formula; space group; system; functional; remark; result; expt.
ZrRu₆Si₄; P6̄m2, No. 187; -; PBEsol; -; lowest optical phonon at the zone centre (negative if imaginary) 98.28 cm⁻¹; -
La2Rh; R-3m; -2.4% biaxial strain in the (0001) plane; optB88-vdW; -; volume 32.4 Å³ per atom; -
C₄O₆; P2₁/c, No. 14; -; rVV10; -; volume 11.1 Å³ per atom; -
CuAl₃Ga₂O₈; Imm2, No. 44; -; r²SCAN; -; mean electron effective mass 0.34 electron masses; -
Fe₅W₃; R32, No. 155; -; PBEsol; -; bulk modulus 242 GPa; -
SrMgZn₂Ga₂; P3̄m1, No. 164; -; HSE06; -; density of states within about 0.2 eV of the Fermi level 0.314 states/eV per atom; -
La₆MoO₁₂; R3̄, No. 148; -; r²SCAN; -; volume 16.0 Å³ per atom; -
FePtNi₁₀; C2/m, No. 12; -0.8% uniaxial strain parallel to [010]; r²SCAN; -; net magnetic moment 0.90 μB per atom; -
Zn₆Te₅S; Cm, No. 8; -1% (001) biaxial strain; HSE06+D3(BJ); -; volume 25.1 Å³ per atom; -
GeSn₉; R3m, No. 160; -; GFN1-xTB (tight binding); without LO-TO splitting; highest zone-center phonon frequency 226 cm⁻¹; -
AgCd₂AlTe₄; I4̄2m, No. 121; at 3 GPa; r²SCAN; -; volume 31.0 Å³ per atom; -
Au3Ag; Pmm2; -; r²SCAN; -; "electron-phonon coupling constant λ 0.226; electrons' mean free path at 300 K 26.29 nm"; -
TiSnTe₄; P3m1, No. 156; +0.75% (0001) biaxial strain; LDA; -; "density of states within about 0.2 eV of the Fermi level 0.592 states/eV per atom; energy relative to the unstrained cell 0.492 meV/atom; mean in-plane stress, positive in tension 0.562 GPa"; -
KBaSrLa₃Ca₆; I4mm, No. 107; -; SOGGA; -; formation energy 0.14 eV per atom; -
C2V3Mo; P-3m1; -; PBEsol; -; volume 11.0 Å³ per atom; -
LuGaSe₂; Pm, No. 6; -; PBEsol; -; formation energy -1.20 eV per atom; -
Al2PSb; Pmc21; -; PET-OMat-S+D3(BJ) (machine-learned potential); -; volume 24.3 Å³ per atom; -
rock salt InN; Fm3̄m, No. 225; -1.5% uniaxial strain parallel to [110]; r2SCAN+SOC; -; volume 12.5 Å³ per atom; unstrained InN (P63mc): volume 15.39 Å³/atom (diffraction)
isokite (CaMgPO₄F); -; shear strain of +3.38% between the [100] and [010] directions; HSE06; -; calculated smallest direct gap 7.711 eV; -
ScTi2N; Cmmm; -; HSE06; -; "transverse speed of sound in a polycrystal 4.242 km/s; elastic Debye temperature 568.4 K"; -
Ti₂TaIn; P4/mmm, No. 123; -; PBEsol+DMFT; -; "largest lasting moment of a d shell in the paramagnet 0.137 μB; largest instantaneous moment of a d shell 1.637 μB; mass enhancement of the quasiparticles 1.125"; -
TaWGe₂Si₂; Cmmm, No. 65; -; r²SCAN; -; formation energy -0.15 eV per atom; -
SrScAgS₃; Cmcm, No. 63; -; MACE-MPA-0+D3(BJ) (machine-learned potential); without LO-TO splitting; highest zone-center phonon frequency 327 cm⁻¹; -
SiO₂; Pna2₁, No. 33; -; PBEsol; -; "lowest optical phonon at the zone centre (negative if imaginary) 95.00 cm⁻¹; mean lattice thermal conductivity at 300 K 5.948 W/(m K); mean lattice thermal conductivity at 300 K with a single isotope of each element 5.957 W/(m K)"; SiO2 (amorphous, vitreous silica): thermal conductivity 1.4 W/(m K) (298 K)
CaAgZn₂Al; Imm2, No. 44; lattice fixed to that of SrAgZn₂Al; HISS; -; calculated band gap 0.00 eV; -
CsCuC₂; P4/mmm, No. 123; -; MACE-MPA-0 (machine-learned potential); -; "elastic constant C11 33.58 GPa; elastic constant C12 22.14 GPa; elastic constant C13 -2.10 GPa; elastic constant C33 250.2 GPa; elastic constant C44 -1.07 GPa"; -
wurtzite BeO; P6₃mc, No. 186; shear strain of +5.4% between the [0001] and [11̄00] directions; GLLB-SC; -; calculated smallest direct gap 11.09 eV; unstrained BeO (P63mc): band gap 10.6 eV
NiAu; P4/nmm, No. 129; at 6 GPa; WC; -; "density of states within about 0.2 eV of the Fermi level 1.026 states/eV per atom; mean Fermi velocity 2.406 10⁵ m/s; spin polarisation near the Fermi level -60.25 %; largest spin moment on one atom 0.491 μB"; -
Ti₄Bi₂Sb₅As; Amm2, No. 38; +2.4% (010) biaxial strain; MS0; -; density of states within about 0.4 eV of the Fermi level 0.448 states/eV per atom; -
LaAlSeS; Pm, No. 6; -; HISS; doubtful; hole mass (harmonic mean over directions) 0.684 m_e; -
Pb₂ZnSeS₂; C2/c, No. 15; -; HSE06; -; calculated band gap 1.35 eV; -
Li₆PN; P3̄m1, No. 164; periodic 2/2 multilayer; PET-OMat-S+D3(BJ) (machine-learned potential); -; "shear modulus (Hill average) 22.08 GPa; Young's modulus (Hill average) 58.11 GPa; Poisson's ratio (Hill average) 0.316; longitudinal speed of sound in a polycrystal 7.032 km/s; transverse speed of sound in a polycrystal 3.648 km/s; elastic Debye temperature 549.3 K"; -